First-principles data

| Compound | Space group | Case | Theory | Remark | Result | measured |
|---|---|---|---|---|---|---|
| the reaction CH3CH2CHCH2* → CH3CHCHCH2* + H* on Mo(110) | - | - | r2SCAN+rVV10//rev-vdW-DF2 | the same calculation in rev-vdW-DF2 missed its lab check | activation barrier from the adsorbed reactant 0.39 eV; energy of the transition state relative to the gas-phase reactant -1.77 eV | - |
| gas-phase reaction TiCl3I → TiCl2I + Cl | - | - | a collision-limit estimate on ωB97M-V//PBE0-D3(BJ) | not checked against measurements; unsure, as CCSD(T) disagrees | log10 of an upper bound on the high-pressure rate constant in s⁻¹ (200 °C) -21.3; log10 of an upper bound on the high-pressure rate constant in s⁻¹ (300 °C) -14.6; log10 of an upper bound on the high-pressure rate constant in s⁻¹ (400 °C) -9.9 | - |
| gaseous GaCl3(CO)⁺ | - | doublet, cation of: carbonyltrichlorogallium | ωB97X-D3(BJ) | - | largest Cl-Ga-Cl angle 133 degrees | - |
| conversion of [WOF2(OH)(H2O)2] to [WOF3(H2O)2] in water with uptake of HF and release of H2O | - | - | PBE0-D3(BJ)/SMD//B3LYP-D4 with no outer waters | not checked against measurements, and ωB97M-V/SMD's mean absolute error on binding constants is 8.1 log units | log10 of the equilibrium constant at 25 °C 6.3 | - |
| MoI4 on Si-terminated Mo5Si3(110) | - | - | r2SCAN+rVV10//rev-vdW-DF2 | the same calculation in rev-vdW-DF2 missed its lab check on binding energies; some starts fell apart, so it may be short-lived | harmonic free energy of adsorption at 10 Pa (200 °C) -2.00 eV; harmonic free energy of adsorption at 10 Pa (300 °C) -1.70 eV; harmonic free energy of adsorption at 10 Pa (400 °C) -1.40 eV | - |
| amorphous In-Ga-Zn oxide (In:Ga:Zn = 2:2:1) | - | O atom (neighbours Zn at 1.95 Å (which has 4 O), Ga at 1.97 Å (6 O), Zn at 2.03 Å (4 O), In at 2.24 Å (6 O); 2.54 Å from the defect) at interstitial H (charge 0; as H on metal; nearest metals Zn at 2.0 Å, Zn at 2.1 Å, Ga at 2.8 Å, Zn at 2.9 Å and Ga at 3.0 Å) | HSE06 on r2SCAN geometries | a learned potential made the glass; this form is never the stable one in HSE06 | isotropic ¹⁷O hyperfine coupling -32.7 MHz; principal ¹⁷O hyperfine value (smallest in size) -22.7 MHz; principal ¹⁷O hyperfine value (middle in size) -22.8 MHz; principal ¹⁷O hyperfine value (largest in size) -52.7 MHz | - |
| gas-phase dissociative ionization e⁻ + GeMe3(acac) → GeMe3⁺ + acac + 2 e⁻ | - | acac: acetylacetonato | ωB97M-V//ωB97X-D3(BJ) | not checked against measurements | thermochemical threshold energy at 0 K 9.60 eV | - |
| reaction Al(iPr-amd)* → Al* + iPr-amd* on Al/Co-terminated CoAl(110) | - | iPr-amd: N,N'-diisopropylacetamidinate | harmonic transition-state theory on RPBE//rev-vdW-DF2 | the program warned about an electronic state; DFT didn't follow the whole path | log10 of the forward rate constant in s⁻¹ (200 °C) -20.3; log10 of the forward rate constant in s⁻¹ (300 °C) -14.9; log10 of the forward rate constant in s⁻¹ (400 °C) -11.2; log10 of the backward rate constant in s⁻¹ (300 °C, per site at unit coverages) 6.5 | - |
| an isolated pair of neutral S and Sn atoms | - | lowest electronic state found, relative to the separate atoms | scalar-relativistic MP2 | not checked against measurements | interaction energy (0.25 Å apart) 8465.8 eV; interaction energy (0.3 Å apart) 5653.6 eV; interaction energy (0.35 Å apart) 3891.1 eV; interaction energy (0.4 Å apart) 2728.5 eV; interaction energy (0.45 Å apart) 1972.7 eV; interaction energy (0.5 Å apart) 1466.2 eV | - |
| bare AlN(10-10) | - | Cl atom (bonded to Al of the surface) of reacted MoO2Cl2 (split into ClMoO2 (on Al and N) and Cl (on Al)), coverage 1.08 per nm² | HSE06 ΔSCF on r2SCAN+rVV10 geometries | not checked against measurements; other products may be lower | core-level Cl 2p3/2 binding-energy shift (relative to Cl bonded to Mo in gaseous MoO2Cl2) -3.88 eV | - |
| H3PO4-assisted hydrolysis of the Si–N bond in the silicon nitride cluster model Si(NH2)F2-NHSiH3 in aqueous solution | - | 3 further explicit waters, etchant at 1 mol/L, associative path | ωB97M-V/C-PCM//B3LYP-D4 | this method missed its lab check; in ωB97M-V/SMD it lies below a neighboring minimum, so is no barrier from that side | Gibbs energy of the fourth transition state relative to the separated reactants (H transfer, 25 °C) -51.6 kJ/mol; Gibbs energy of the seventh transition state relative to the separated reactants (H transfer, 25 °C) -40.4 kJ/mol | - |
| B/P co-doped amorphous silica (3 B and 2 P per 14 Si, Si28B6P4O75 supercell) | - | one NO molecule, at one cell's bottleneck, in a ring of 5 Si, 3 B, 2 P and 10 O atoms, centred 1.93 Å from the nearest atom of the undisturbed glass, closest contact N to O 2.33 Å | r2SCAN+rVV10 | not checked against measurements; the glass is a bond-switching model; the search can miss sites where the gas takes an electron or reacts | barrier to permeation (highest point of the easiest path through the glass, relative to the free gas) 0.68 eV; barrier to diffusion (highest point of the easiest path through the glass, relative to the lowest site) 1.10 eV; zero-point correction to the barrier to permeation 0.05 eV | - |
| V_O filled by one H in amorphous In-Ga-O, In:Ga = 1:2 | - | charge -1, with H bonded to Ga at 1.56 Å, and 2.56 Å from the nearest O | r²SCAN | a learned potential made the glass; this method's wavenumbers just missed their lab check | highest harmonic wavenumber of H 1922 cm-1; Bader charge of H -0.42 e | - |
| SrPt2Cd4 | P42/mnm | - | r²SCAN | - | lattice constant a 8.315 Å; lattice constant c 4.447 Å | a = 8.235, c = 4.482 Å (293 K, diffraction) |
| MoOCl4* + H* -> MoOCl3* + HCl* step on the Si-terminated Mo3Si(110) slab | - | - | rev-vdW-DF2 | this method puts whole depositions too far uphill | reaction energy (each species adsorbed separately) 0.41 eV | - |
| reaction MoCl2* + H* → MoCl* + HCl* on Mo/Si-terminated tetragonal MoSi2(110) | - | - | optB88-vdW//rev-vdW-DF2 | the same calculation in rev-vdW-DF2 missed its lab check | activation barrier from the separately adsorbed reactants 1.80 eV | - |